Simulation summary

We ran HSE06 hybrid DFT on Sc3Sb in Pm-3n and found that its calculated band gap is 0.00 eV.

We ran evGW0@r2SCAN on δ-GaSe in P63mc (-1% uniaxial strain along [11-20]) and found that its calculated band gap is 1.94 eV. Measurements on GaSe (P63mc) find a band gap of 2.3 eV (film, 3 layers, 77 K, scanning tunnelling spectroscopy).

When Cd₅MgS₂Te₄ in P3m1 (external pressure of 6 GPa) is calculated with r2SCAN meta-GGA, the calculated band gap is 0.71 eV.

When boron nitride in Fmm2 (external pressure of 1 GPa) is calculated with GW (G₀W₀@HSE06), the calculated band gap is 5.28 eV. Experiment gives BN (hexagonal, P63/mmc) at ambient pressure a band gap of 6.0 eV.

When In₄Rh₃ in R3̄m is calculated with DFT-LDA, the calculated band gap is 0.00 eV.

We ran HSE06 hybrid DFT on GaAuSr₄ in P4/mmm and found that its calculated band gap is 0.00 eV.

When SiPtO₄ in Cmmm is calculated with GGA-PBEsol (remark: doubtful: the gap is so narrow that the bands may be crossed or inverted), the calculated band gap is 0.03 eV.

When IrRhCdGa in F-43m is calculated with rSCAN, the calculated band gap is 0.00 eV.

We ran evGW0@r2SCAN on VMg₃O₄ in P2/c (-3.6% equibiaxial strain in (100)) and found that its calculated band gap is 3.77 eV.

We ran HSE06 hybrid DFT on RhAsSe in P2₁3 and found that its calculated band gap is 1.52 eV.

We ran r2SCAN50 on SiC in Pnnm (at 9 GPa) and found that its calculated band gap is 3.53 eV. Measurements on SiC (α, P63mc) at ambient pressure find a band gap of 3.0 eV (300 K).

When SrAlLaIn in P4mm is calculated with optB88-vdW, the calculated band gap is 0.00 eV.

When MoHf₂ in P3̄m1 is calculated with HSE06 hybrid DFT, the calculated band gap is 0.00 eV.

We ran HSE06 hybrid DFT on AgGaS2 in R3m and found that its calculated band gap is 1.65 eV. When AgGaS2 (chalcopyrite, I-42d) is measured, the band gap is 2.75 eV.

When PtS2Cl2 in C2/m (+2.4% uniaxial strain along [010], other dimensions held) is calculated with DD-PBE0, the calculated band gap is 1.00 eV.

We ran B1WC on strontium selenate in I4₁/a and found that its calculated band gap is 5.51 eV.

When Al₂W in Cmcm is calculated with HSE06 hybrid DFT, the calculated band gap is 0.00 eV.

We ran GGA-PBEsol on MgGeSe₂ in P3̄m1 and found that its calculated band gap is 0.75 eV.

We ran DD-RSH-CAM+SOC on Cu₄La₄O₄SSe₃ in P4mm and found that its calculated band gap is 3.18 eV.

We ran DSH on Na3SbSe4 in I-42m and found that its calculated band gap is 3.57 eV.

When GaFe in P6/mmm is calculated with r2SCAN meta-GGA, the calculated band gap is 0.00 eV.

When stannite-type ZnCu₂SiTe₄ (uniaxial strain ε = -0.75% along [110]) is calculated with HSE06 hybrid DFT, the calculated band gap is 1.07 eV. As measured, unstrained ZnCu2SiTe4 (tetragonal, I-42m) has a band gap of 1.47 eV.

We ran SCAN+rVV10 on ordered Hg₀.₇₅Zn₀.₂₅Se₀.₂₅Te₀.₇₅ in R3m and found that its calculated band gap is 0.00 eV.

When In3AlN4 in P-43m (-1% biaxial strain in the (001) plane) is calculated with optB88-vdW, the calculated band gap is 0.51 eV.